DFT results

With DFT-PBE, we obtain for NbFe3Li3O8 [R-3m, No. 166] (under uniaxial strain of +0.75% in the [0001] direction) (remark: doubtful) a density of states within about 0.4 eV of the Fermi level of 0.328 states/eV per atom and a spin polarisation near the Fermi level of -76.11 %.
With PW91, we obtain for KLiBi2O6 [R32] a computed smallest direct gap of 0.302 eV.
With rev-vdW-DF2, we obtain for SnZnO2 [P4/nmm, No. 129] a hole mass (harmonic mean over directions) of 0.682 m_e.
When Ga2PAs (alloy, F-43m) is measured, the band gap is 2.0 eV (300 K). With hybrid DFT (HSE06), we obtain for CuPt-ordered Ga2PAs [R3m] (R3m order with 50% unlike pairs) a computed band gap of 1.63 eV.
Calculations on LiSbTe2 [P-3m1, No. 164] (under uniaxial strain of -1% in the [0001] direction) with DFT (r2SCAN) yield a computed band gap of 0.82 eV.
Calculations on YScAlN3 [Imm2] with DFT-PBEsol (remark: doubtful) yield a mean electron mass of 0.28 electron masses.
With DFT-PBE, we obtain for InCuTl2Cl6 [P-3m1, No. 164] a volume of 28.3 Å³ per atom.
With PET-OMat-S (machine-learned potential), we obtain for InB3N4 [P-6m2, No. 187] an energy of formation of 0.56 eV per atom.